SOGGA11 gives rhombohedral Zr<sub>2</sub>AuZn<sub>3</sub> [R-3m, #166] a volume of 18 Å³ per atom.
DFT (r2SCAN) gives monoclinic Ru<sub>2</sub>Hf<sub>2</sub>C<sub>3</sub> [C2/m, #12] (lattice parameters set to Cr<sub>2</sub>Hf<sub>2</sub>C<sub>3</sub> values) a mean distance to the nearest neighbour of 2.044 Å and a mean distance from the Ru site to its 4 nearest neighbours of 2.015 Å.
vdW-DF-cx gives rhombohedral In<sub>4</sub>AlPSb<sub>4</sub> [R3m, #160] a volume of 32 Å³ per atom.
DFT (PBEsol) gives PbGe3Se2Te2 [Fmm2] (on the lattice of Sn3PbSe2Te2) a mean electron effective mass of 0.17 electron masses.
r2SCAN+D3(BJ) predicts that 1T-SiTe<sub>2</sub> (under uniaxial strain of +3% in the [11-20] direction) has a lattice constant a of 3.751 Å, a lattice constant c of 6.724 Å, a density of 5.606 g/cm³, a mean distance to the nearest neighbour of 2.698 Å, a shortest distance from Si to its first shell of neighbours of 2.698 Å and a longest distance from Si to its first shell of neighbours of 2.724 Å. Experiment gives unstrained SiTe2 (CdI2 type, P-3m1) a density of 4.39 g/cm³ (pycnometry).
r2SCAN+D3(BJ) predicts that MoVS2Se2 [P-6m2] has a net magnetic moment of 0.2 μB per atom.
optB86b-vdW predicts that trigonal TaPt<sub>3</sub>S<sub>3</sub>Se<sub>5</sub> [P3m1, #156] (remark: doubtful: it includes the strain energy of another functional's geometry) has a formation energy of -0.5 eV per atom.
DFT (PBEsol) gives orthorhombic Ga<sub>5</sub>Sb<sub>2</sub>AsTe<sub>3</sub> [Pmm2, #25] a density of states within about 0.4 eV of the Fermi level of 0.068 states/eV per atom, a shear modulus (Hill average) of 23.34 GPa, a Young's modulus (Hill average) of 58.24 GPa, a Poisson's ratio (Hill average) of 0.248, a longitudinal speed of sound in a polycrystal of 3.543 km/s and a transverse speed of sound in a polycrystal of 2.052 km/s.
hybrid DFT (HSE06) gives Ti3Au [P4/mmm] a theoretical band gap of 0.0 eV. In the lab, Ti3Au (A15, Pm-3n) shows a band gap of 0 eV (a metal, no gap).
LDA (VWN) gives monoclinic AgAuCl<sub>4</sub> [C2/m, #12] (lattice parameters set to AgAuBr<sub>4</sub> values) a theoretical band gap of 0.7 eV.
DFT (PBEsol) predicts that LiSeAsS [Cm] (remark: without LO-TO splitting) has a highest zone-center phonon frequency of 396 cm⁻¹.
DFT (r2SCAN) gives rhombohedral Ru<sub>2</sub>Ge<sub>3</sub> [R-3c, #167] (-0.5% (10-10) biaxial strain) a volume of 17 Å³ per atom. Experimentally, unstrained Ru2Ge3 (Pbcn) has a volume of 14.68 Å³/atom (diffraction).
vdW-DF-cx gives tetragonal Sr<sub>2</sub>FeTaO<sub>6</sub> [P4/mmm, #123] (+2% (001) biaxial strain) (remark: doubtful) an energy relative to the unstrained cell of 11.29 meV/atom and a mean in-plane stress, positive in tension of 6.846 GPa.
DFT (PBEsol) predicts that tetragonal RbKCdO<sub>2</sub> [I4mm, #107] (-1.5% (001) biaxial strain) has a mean electron effective mass of 0.66 electron masses.
PET-OMat-S (machine-learned potential) gives tetragonal Co<sub>3</sub>Ni<sub>5</sub> [P4/mmm, #123] an elastic constant C44 of 134.5 GPa, a Poisson's ratio (Hill average) of 0.284, a longitudinal speed of sound in a polycrystal of 5.988 km/s, a transverse speed of sound in a polycrystal of 3.286 km/s and an elastic Debye temperature of 493.6 K.
hybrid DFT (HSE06) predicts that trigonal Zr<sub>3</sub>TaIn<sub>2</sub>C<sub>2</sub> [P3m1, #156] has a density of states within about 0.2 eV of the Fermi level of 0.273 states/eV per atom, a shear modulus (Hill average) of 92.46 GPa, a Young's modulus (Hill average) of 228.3 GPa, an elastic constant C11 of 264.1 GPa, an elastic constant C12 of 71.91 GPa and an elastic constant C13 of 92.80 GPa.